Mg3Na2P2S (space group P4/mmm), -2.4% biaxial strain in the (001) plane / SevenNet-0 (machine-learned potential) / lowest q = 0 optical phonon frequency ν_opt (minus sign if imaginary) -43.62 cm-1
NaTaS3 (space group R3c) / PBE / calculated energy gap 1.05 eV
Si2N2O (disilicon dinitride oxide) (space group Cmc2_1, #36), -2.4% uniaxial strain parallel to [010] / PBE / strain-induced change in total energy 4.859 meV per atom / axial stress under uniaxial loading (tensile positive) -5.082 GPa
β-quartz silicon(IV) oxide, 2.5 GPa / LDA / cell volume per atom 13.1 Å³/atom [experimental value: SiO2 (P6222) at ambient pressure: volume = 13.23 Å³/atom (diffraction)]
Sr2LaNbO6 (space group P4/mmm, #123) / LAK / cell volume per atom 16.6 Å³/atom
Sn2STe (space group Pm, #6), -1.5% (010) biaxial strain / PBE / cell volume per atom 31.0 Å³/atom
ZrTaC2 (space group P-3m1) / PBEsol / ΔH_f -0.81 eV atom⁻¹
ScInN2 (space group P4/mmm, #123) / PBEsol / electron effective mass m* 0.12 m0
NbWO4 (space group Cmmm, #65) / LAK (remark: doubtful: it includes the strain energy of another functional's geometry) / ΔH_f -2.33 eV atom⁻¹
HfZrO4 (hafnium zirconate) (space group P-4m2, #115), -3% (001) biaxial strain, out-of-plane dimension fixed / GW (G₀W₀@PBE) / calculated energy gap 5.93 eV
WTeO, free-standing 2D crystal / PBEsol / electron affinity 3.32 eV
Re4SeTe7 (space group P3m1, #156), in the W4SeTe7 lattice / rev-vdW-DF2 / maximum atom-resolved spin moment 0.002 μB
Al6P3As2Sb (space group C2, #5), under +2.4% shear between [010] and [001] / HSE06@PBE / calculated energy gap 1.53 eV
K8Te3Se (space group Pm-3m, #221) / PBE / electron effective mass m* 0.31 m0
ScIn3B3 (space group R3m), +1.5% biaxial strain in the (0001) plane / PBEsol / cell volume per atom 20.7 Å³/atom
Na3ScF2Cl4 (space group I4/mmm, #139) / PET-MAD-S 1.6 (machine-learned potential) / cell volume per atom 29.6 Å³/atom
VTe2 (vanadium(IV) telluride), free-standing 2D crystal, in the CrTe2 lattice / PBE / total magnetic moment per atom 0.38 Bohr magnetons per atom
InGa2P2As (space group Imm2, #44) / LDA / ΔH_f -0.30 eV atom⁻¹
InAl2BSb4 (space group P3m1, #156) / PET-OMAD-S (machine-learned potential) / elastic modulus C44 15.57 GPa
Ni6SnGeSi (space group P-6) / PBE / N(E) within ~0.2 eV of E_F 0.293 states/eV per atom
BiAsSeTe2 (space group R3m, #160) / optB88-vdW / arithmetic mean of the Voigt and Reuss shear moduli 18.95 GPa / aggregate Young's modulus Y (VRH) 47.29 GPa / elastic modulus C11 78.27 GPa / elastic modulus C12 19.18 GPa / elastic modulus C13 19.62 GPa
Ge3C (space group P-4m2), +3.6% shear strain between [100] and [001] / PBEsol / N(E) within ~0.2 eV of E_F 0.122 states/eV per atom
B2 TiFe / r2SCAN / cell volume per atom 12.7 Å³/atom [experimental value: volume = 13.18 Å³/atom (diffraction)]
W3MoS3Se5 (space group P3m1, #156), -3% uniaxial strain parallel to [11-20] / PBE+D3(BJ) / length of lattice vector a 3.220 Å / cell length c 25.18 Å / calculated density 8.518 g/cm³ / ⟨d_NN⟩ 2.457 Å / shortest center-to-vertex distance in the Se coordination polyhedron 2.512 Å / longest Se–neighbour distance in the first coordination sphere 2.543 Å
GeBiSbSe4 (space group I-4m2, #119) / PBEsol / ΔH_f -0.20 eV atom⁻¹
WMoN2 (space group Pmma), +3% uniaxial strain along [010] / r2SCAN / cell volume per atom 10.2 Å³/atom
Pt2Ru2GeSi3 (space group Pm, #6), -1.5% (001) biaxial strain / PBE / strain-induced change in total energy 6.449 meV per atom / average of the two in-plane principal stresses (tension taken as positive) -4.713 GPa
MgHg3Zn2S6 (space group P3m1) / PBE / calculated energy gap 0.36 eV
SrCuFeF6 (space group P-31c, #163) / PBE+U / ΔH_f -2.86 eV atom⁻¹
CoPtNi6Si8 (space group Pm), at 10 GPa / r2SCAN+rVV10 / N(E) within ~0.4 eV of E_F 0.243 states/eV per atom
Ga2AlN3 (space group P3m1, #156) / PBEsol / elastic modulus C33 406.7 GPa / elastic modulus C44 94.61 GPa
GeSi3 (space group P-4m2), -3% biaxial strain in the (001) plane / PBE / cell volume per atom 20.3 Å³/atom